First-principles data

r2SCAN+rVV10 run on Ge2Sb2Se5 (P-3m1) finished: shear modulus G = 28 GPa, Young's modulus of elasticity = 68 GPa
r2SCAN+rVV10 run on Bi2SbTe3 (P-3m1) finished: shear modulus G = 20 GPa, Young's modulus of elasticity = 50 GPa
r2SCAN+U run on MnCr2O4 (Fd-3m) finished: shear modulus G = 71 GPa, Young's modulus of elasticity = 189 GPa
DFT (r2SCAN) run on beta-MoGe2 finished: shear modulus G = 151 GPa, Young's modulus of elasticity = 353 GPa
DFT (r2SCAN) run on NaSrTa2O6F (Imma) finished: shear modulus G = 98 GPa, Young's modulus of elasticity = 241 GPa
DFT (r2SCAN) run on Hf5BSb3 (P63/mcm) finished: shear modulus G = 80 GPa, Young's modulus of elasticity = 200 GPa
DFT (r2SCAN) run on C15 MgZn2 (Fd-3m) finished: shear modulus G = 47 GPa, Young's modulus of elasticity = 117 GPa; vs experiment: MgZn2 (P63/mmc): shear modulus = 32.6 GPa (single crystal, Hill average of measured single-crystal elastic constants); MgZn2 (hexagonal Laves, P63/mmc): Young's modulus = 68.65 GPa (polycrystal)
DFT (r2SCAN) run on Dy2O2(CO3) (Cmcm) finished: shear modulus G = 60 GPa, Young's modulus of elasticity = 158 GPa